formula	space group	case	functional	volume [Å³ per atom]	lab value
Co3Ag4Cu	P2/m	-	PET-OMat-S (machine-learned potential)	14.6	-
CaAuBi	P63/mmc	-	SCAN	26.7	CaAuBi (F-43m): volume = 26.80 Å³/atom (diffraction)
Co7 Nb2	C2/m	pressure: 5 GPa	PET-OMat-S (machine-learned potential)	11.7	-
Mo1 U2	I4/mmm	-	HSE03	18.4	-